DFT results

| Compound | Space group | System | Functional | Remark | V/N [Å³/atom] | measured |
|---|---|---|---|---|---|---|
| tetragonal ordered IrCoSi₀.₅Ge₀.₅ | P4mm | 1 + 1 superlattice | DFT-PBEsol | - | 12.6 | - |
| tetragonal Mg₂LiY | P4/mmm | 3 + 3 superlattice | DFT-PBEsol | - | 23.6 | - |
| tetragonal ordered PbSe₀.₅S₀.₅ | P4/mmm | 1 + 1 superlattice | PET-MAD-S 1.6 (machine-learned potential) | - | 28.2 | - |
| tetragonal IrIn₂Sn₂ | P4/nbm | 2 + 2 superlattice | DFT-PBEsol | - | 23.2 | - |
| tetragonal Al₂SnBi₂ | I4/mmm | - | PET-OMAD-S (machine-learned potential) | - | 25.8 | - |
| trigonal ordered K₀.₅Na₀.₅CuTe | P3̄m1 | - | DFT-r2SCAN | - | 26.1 | - |
| monoclinic VPdIr₂Pt₂ | Cm | 2 + 2 superlattice | DFT-PBEsol | - | 14.2 | - |
| trigonal ordered NaCuBr₀.₅Cl₀.₅I | P3m1 | 1 + 1 superlattice | DFT-HSE06 | - | 30.7 | - |
| monoclinic CaCdP | C2/m | - | DFT-PBEsol | - | 23.4 | - |
| monoclinic TaNbB₃ | C2/m | 2 + 2 superlattice | DFT-r2SCAN | - | 10.0 | - |
| trigonal Na₂SrSeS | P3̄m1 | 2 + 2 superlattice | SOGGA | - | 25.5 | - |
| trigonal ordered Mo₀.₅W₀.₅Al₅ | P321 | 2 + 2 superlattice | DFT-r2SCAN | - | 15.1 | - |
| Ir4SiGe | P21/c | 2 + 2 superlattice | PET-OMat-S (machine-learned potential) | - | 14.2 | - |
| monoclinic Co₂NiCuAl₂In₂ | Pm | 2 + 2 superlattice | DFT-HSE06 | doubtful | 14.2 | - |
| orthorhombic ordered In₂Se₀.₅S₀.₅ | Amm2 | - | HSE12s | - | 25.9 | - |
| Ba2Cu2BiAs | P-6m2 | 1 + 1 superlattice | PET-MAD-S 1.6 (machine-learned potential) | - | 28.0 | - |
| reidite (ZrSiO4) | I41/a | - | DFT (LDA) | - | 9.6 | volume 9.81 Å³/atom (diffraction) |
| delafossite CuScO2 | R-3m | - | MS2 | - | 12.9 | volume 12.75 Å³/atom (diffraction) |
| Hg2Mg4S2Te3Se | Cm | - | DFT-r2SCAN | - | 29.3 | - |
| orthorhombic ordered ScHf₂As₀.₅P₀.₅ | Amm2 | 1 + 1 superlattice | DFT-HSE06 | - | 20.1 | - |
| tetragonal Ba₂Mg₂BiSbH₂ | P4mm | 1 + 1 superlattice | PET-OMat-S (machine-learned potential) | - | 26.5 | - |
| BaMgO4 | C2 | - | DFT-PBEsol | - | 13.3 | - |
| orthorhombic ordered Ta₀.₅Nb₀.₅N | Pbcm | 2 + 2 superlattice | DFT-PBEsol | - | 10.4 | - |
| monoclinic CuPtAl₃ | P2/c | 2 + 2 superlattice | DFT-PBEsol | - | 15.3 | - |